Calculated properties

r²SCAN run on EuCd2PSb (P3m1) (remark: doubtful) finished: density of states within about 0.2 eV of the Fermi energy = 0.144 states/eV per atom, DOS spin polarization near EF = 78.38 %
HSE03 run on VCuCl2F (P2/m) finished: maximum site-projected spin moment = 2.095 μ_B
SevenNet-0 (machine-learned potential) run on Hf2Nb2CrN5 (R3m), -3% biaxial strain in the (0001) plane finished: atomic volume = 10.9 Å^3/atom
HSE06@PBE run on CsCl-type CsAu (Pm-3m), +1.2% uniaxial strain along [001] finished: theoretical band gap = 1.23 eV; vs experimental value: unstrained CsAu (CsCl type, Pm-3m): optical gap 2.6 eV (298 K)
PBEsol run on MgBe2P2 (P-3m1) (remark: without LO-TO splitting) finished: top zone-centre optical mode = 526 1/cm
MACE-MPA-0 (machine-learned potential) run on KBiZr2O6 (Pmm2) finished: lowest zone-centre optic mode frequency (negative when imaginary) = -45.37 1/cm
PBE+U run on BaLu2V2O7 (Imm2) finished: cell parameter a = 3.846 Å, unit cell dimension b = 19.51 Å, c-axis lattice parameter = 4.091 Å
LAK run on super-Cmcm InSb, +1.6% uniaxial strain along [001] finished: theoretical band gap = 0.00 eV; vs experimental value: unstrained InSb (sphalerite, F-43m): band gap 0.18 eV (at Γ)
PBEsol run on ZrNbTa2Si4 (Pmmm) finished: density = 8.588 g/cm^3, mean nearest-neighbor separation = 2.602 Å, cell parameter a = 3.609 Å, unit cell dimension b = 4.664 Å, c-axis lattice parameter = 7.563 Å, first-shell ⟨d⟩ at the Ta site = 2.797 Å
LDA run on AlMn (Pm-3m) finished: net magnetization = 0.88 μB/atom
PET-OMat-S (machine-learned potential) run on LaBiAl2O6 (I-42m), +0.75% uniaxial strain along [100] finished: energy relative to the unstrained structure = 0.534 meV per atom, uniaxial stress (+ tensile, − compressive) = 2.020 GPa
PBE run on Cs4RhPtF12 (P-3m1) finished: G_VRH = 6.28 GPa, E_Hill = 16.59 GPa, elastic stiffness constant C11 = 34.03 GPa, elastic stiffness constant C12 = 14.34 GPa, elastic stiffness constant C13 = 8.31 GPa, elastic stiffness constant C33 = 17.96 GPa
Stillinger-Weber (force field) run on ordered Cd0.5Hg0.5Te (P-4m2), +1% biaxial strain in the (100) plane finished: atomic volume = 34.2 Å^3/atom
PET-OMat-S (machine-learned potential) run on SnSi6C7 (R3m) finished: atomic volume = 11.3 Å^3/atom
HSE06@PBE run on wurtzite GaAs (P63mc), +2.25% shear strain between [11-20] and [1-100] finished: theoretical minimum direct band gap = 1.136 eV; vs experimental value: unstrained GaAs (zincblende, F-43m): band gap 1.43 eV
LAK run on zinc-blende GaN (F-43m) finished: atomic volume = 11.8 Å^3/atom; vs experimental value: GaN (P63mc): volume 11.52 Å³/atom (diffraction)
PET-OMat-S (machine-learned potential) run on ordered Hf0.5Zr0.5 (P-6m2), +3% biaxial strain in the (0001) plane, other dimensions held (remark: without LO-TO splitting) finished: top zone-centre optical mode = 109 1/cm
PBE run on GaAl2N3 (Cm), -1% biaxial strain in the (001) plane finished: maximum first-shell bond length around aluminum = 1.916 Å, strain component in the direction normal to (001) = 0.677 %
PBE run on ZrPbS (P4/nmm), at 1.5 GPa (remark: doubtful) finished: DOS at EF = 0.374 states/eV per atom
PET-MAD-S 1.6 (machine-learned potential) run on PtCuAl4 (Cmmm), at 9 GPa finished: atomic volume = 15.6 Å^3/atom
PET-OMat-S (machine-learned potential) run on HgMnTe2 (P-3m1) finished: G_VRH = 4.75 GPa, E_Hill = 12.32 GPa, elastic stiffness constant C11 = 31.41 GPa, elastic stiffness constant C12 = 3.91 GPa, elastic stiffness constant C13 = 6.58 GPa, elastic stiffness constant C33 = 8.89 GPa
PBEsol run on AlNbO4 (Pbcn) (remark: doubtful) finished: CBM effective mass = 0.97 m0
r²SCAN run on Cu2V3S6Te (P-62m) finished: density = 4.979 g/cm^3, mean nearest-neighbor separation = 2.329 Å, cell parameter a = 5.496 Å, c-axis lattice parameter = 7.647 Å, average nearest-neighbor distance at the 2-coordinate Cu site = 2.306 Å
MACE-MPA-0+D3(BJ) (machine-learned potential) run on α-KHF2 (I4/mcm), +1.5% uniaxial strain along [110] finished: atomic volume = 14.0 Å^3/atom; vs experimental value: unstrained KHF2 (I4/mcm): volume 13.68 Å³/atom (diffraction)